Calculated properties

Compound & Symmetry & Case & Method & Remark & Result & measured \\
\hline
rock-salt ZnO & Fm-3m & (311) surface & r²SCAN & - & surface energy σ 1.2 J m-2 & - \\
SrTe2O7 & Imma, No. 74 & - & r²SCAN & - & net magnetization 0.0 μ_B/atom & - \\
BaScGe & I4/mmm & - & r²SCAN & - & crystallographic density Dx 4.63 g/cm³; cohesive energy Ec 3.98 eV/atom; DOS at the Fermi level 0.227 per eV per atom & - \\
W-Tc compound W2Tc3 & P42/mnm, No. 136 & - & r²SCAN & - & formation energy from the elements 0.1 eV/atom & - \\
barium iridium carbide BaIr2C & P4/mmm, No. 123 & (001) surface plane & r²SCAN & - & workfunction 1.6 eV & - \\
cesium gallium thorium telluride CsGa3Th3Te3 & C2/m, No. 12 & - & r2SCAN+rVV10 & - & crystallographic density Dx 7.15 g/cm³; energy relative to competing phases 7 meV per atom; cohesive energy Ec 4.77 eV/atom; DOS at the Fermi level 0.20 per eV per atom & - \\
InS & I4/mmm & - & r2SCAN+rVV10 & - & elongation of the crystal's equilibrium form 1.75; flatness of the equilibrium crystal shape 1; fractional area of the dominant set of symmetry-equivalent faces on the Wulff polyhedron 40 %; Wulff-shape surface energy Σγ_hkl A_hkl/ΣA_hkl 0.49 J m-2; energy of formation for a particle 5 nanometres in size -0.595 eV/atom; particle sphericity from the Wulff construction 0.91 & - \\
gallium oxide Ga2O3 & P42/nmc, No. 137 & - & a learned potential, on a structure that the potential relaxed and DFT didn't & - & MLIP-relaxed volume (no DFT relaxation) 10.34 Å³/atom; energy of formation ΔEf from a machine-learned interatomic potential at the geometry optimized with that potential rather than DFT -2.259 eV/atom; ML-potential decomposition energy (negative if stable, structure relaxed by the potential and not by DFT) 17 meV per atom & Ga2O3 (C2/m): volume = 10.44 Å³/atom (273 K, diffraction); Ga2O3 (β, C2/m): formation enthalpy = -260.3 kcal/mol (298 K) \\
NaTiSi2O6 & C2/c, No. 15 & neutral oxygen vacancy (V_O) & r²SCAN & - & net moment change per monovacancy (ΔM_vac) 0.00 μB & - \\
MgBe12C5N2 & P-3m1, No. 164 & - & an optimally tuned hybrid (PBE-based) & - & calculated Eg^dir − Eg (optimally tuned hybrid) 2.13 eV; tuned short-range Hartree–Fock exchange fraction 29.1 %; mean-square spread of the Wannier orbital chosen for optimal tuning 1.91 Å² & - \\
Y3Ga5O12 & Ia-3d & - & r2SCANh & - & net magnetization 0.0 μ_B/atom & - \\
Ba4Sr3LaIr4Ta4O24 & P-43m & (111) surface & r²SCAN & - & surface energy σ 1.1 J m-2 & - \\
Ni4H3 & I4/mmm & - & r²SCAN & - & crystallographic density Dx 8.23 g/cm³; energy relative to competing phases 29 meV per atom; cohesive energy Ec 3.64 eV/atom; DOS at the Fermi level 0.48 per eV per atom & - \\
Li2Mg2Hf3B10 & P3m1 & - & r²SCAN & - & atomic volume 11 Å³/atom & - \\
potassium copper oxide KCu3O4 & Pm-3n, No. 223 & - & r2SCAN+U+rVV10 & - & crystallographic density Dx 5.60 g/cm³; energy relative to competing phases 272 meV per atom; DOS at the Fermi level 0.16 per eV per atom & - \\
TbRuAsO & P4/nmm, No. 129 & - & r²SCAN & 4f levels left out & calculated energy gap 0.0 eV & - \\